{"formula": "LaTaN2O", "sg": "Pmc21, orthorhombic", "xc": "HSE06", "calculated bandgap [eV]": 2.0, "measured": "LaTaN2O (C2/m): band gap = 1.99 eV (powder, diffuse reflectance)"}
{"formula": "Lu5YO9", "sg": "P31m, trigonal", "xc": "SevenNet-0 (machine-learned potential)", "frequency of the lowest Γ-point optical mode (negative values denote imaginary frequencies) [1/cm]": 67.93}
{"formula": "NaLaSe2", "sg": "R-3m, rhombohedral", "xc": "AM05", "calculated minimum vertical band gap [eV]": 2.598}
{"formula": "ordered Ta0.75Nb0.25W", "sg": "P4/mmm, tetragonal", "xc": "HSE06", "bulk modulus B0 [GPa]": 259}
{"formula": "RbK2NaBr4", "sg": "P2/m", "case": "+1.5% biaxial strain in the (001) plane", "xc": "PBEsol", "frequency of the lowest Γ-point optical mode (negative values denote imaginary frequencies) [1/cm]": 37.06, "mean electronic dielectric constant ε∞": 2.667, "polarization-averaged long-wavelength refractive index": 1.633}
{"formula": "Hf2ZrRh", "sg": "P4/mmm, tetragonal", "xc": "rVV10", "enthalpy of formation [eV atom⁻¹]": -0.4}
{"formula": "TiIrPtCo", "sg": "Pmmm", "xc": "RPA@PBEsol", "remark": "doubtful: it includes the strain energy of another functional's geometry", "enthalpy of formation [eV atom⁻¹]": -0.7}
{"formula": "HfTe2", "sg": "P-3m1", "case": "at 1 GPa", "xc": "HSE06+D3(BJ)", "frequency of the lowest Γ-point optical mode (negative values denote imaginary frequencies) [1/cm]": 107.5}